formula & symmetry & system & theory & remark & result & measured \\
\hline
CuAu-ordered CuInTe2 & P-4m2 & - & DFT (PBEsol) & - & bulk modulus 51 GPa & CuInTe2 (I-42d): bulk modulus = 45 GPa (at room temperature) \\
tetragonal Heusler FeRh$_2$Sn & - & - & PBEsol+DMFT & - & maximum dynamically screened moment of a d shell in the paramagnetic state 2.858 μ_B; maximum equal-time d-shell moment 2.989 μ_B & - \\
monoclinic La$_2$AgAuIn$_2$Ga$_4$ & C2, #5 & +1.6% biaxial strain in the (001) plane & r2SCAN meta-GGA & - & density of states within about 0.2 eV of the Fermi energy 0.279 states/eV per atom; average in-plane stress (σ$_{xx}$ + σ$_{yy}$)/2 (tensile > 0) 2.144 GPa & - \\
rhombohedral RbKBaSnI$_6$ & R3, #146 & - & DFT (PBEsol) & - & transverse wave speed c$_T$ in a polycrystalline solid 0.966 km s⁻¹; θ$_D$ from the mean sound velocity 89.26 K & - \\
tetragonal Pd$_5$InGe & P4/mmm, #123 & - & HSE06 hybrid DFT & - & density of states within about 0.2 eV of the Fermi energy 0.238 states/eV per atom & - \\
triclinic AlSeCl & P$\bar{1}$, #2 & - & MACE-MPA-0+D3(BJ) (machine-learned potential) & - & Γ-point frequency of the computational cell's topmost phonon branch 517.5 cm-1 & - \\
orthorhombic tungsten mononitride & Pnma, #62 & - & PET-OMAD-S (machine-learned potential) & without LO-TO splitting & highest optical phonon frequency at Γ 643 cm-1 & - \\
trigonal Zr$_6$N & P$\bar{3}$1m, #162 & - & HSE06 hybrid DFT & - & calculated electronic band gap 0.00 eV & - \\
SnGe2Pb2 & Imm2 & - & optPBE-vdW & - & E$_f$ 0.20 eV/atom & - \\
B2 PdCu & Pm-3m & - & DFT (PBEsol) & - & Voigt-Reuss-Hill Poisson ratio ν$_{VRH}$ 0.369 & - \\
h-boron nitride & P6$_3$/mmc, #194 & +3.6% shear strain between [11-20] and [0001] & GW (G₀W₀@r2SCAN) & doubtful: the step to a band edge, which was taken from another method's bands, may not hold here & calculated electronic band gap 6.03 eV & unstrained BN (hexagonal, P63/mmc): band gap = 6.4 eV (approximate) \\
cubic TiAuAl & F$\bar{4}$3m, #216 & - & DFT (PBEsol) & - & Voigt-Reuss-Hill Poisson ratio ν$_{VRH}$ 0.305; longitudinal wave velocity of the polycrystalline aggregate 5.039 km s⁻¹; transverse wave speed c$_T$ in a polycrystalline solid 2.669 km s⁻¹; θ$_D$ from the mean sound velocity 336.8 K & - \\
tetragonal NaLiIn$_2$Te$_4$ & I$\bar{4}$, #82 & - & DFT-LDA & - & volume per atom 34.0 Å³ per atom & - \\
CaLu2SbN & P4/mmm & on the lattice of CaLa2SbN & DFT (PBEsol) & - & density of states within about 0.2 eV of the Fermi energy 0.897 states/eV per atom; isotropically averaged Drude plasma energy 4.764 eV; intraband plasma frequency ω$_p$ (E ∥ ab) 4.510 eV; c-axis Drude plasma frequency 5.236 eV; ⟨ρλ⟩ (orientational average) 11.11 10⁻¹⁶ Ω m²; in-plane ρ$_0$ × λ (⊥ c) 11.89 10⁻¹⁶ Ω m² & - \\
orthorhombic LuGeNO$_2$ & Imma, #74 & - & HSE06+BSE & - & n(589 nm) with excitonic effects 2.385 & - \\
Sr2AgAuCu2Si4 & C222 & - & PBEsol+SOC & - & calculated electronic band gap 0.00 eV & - \\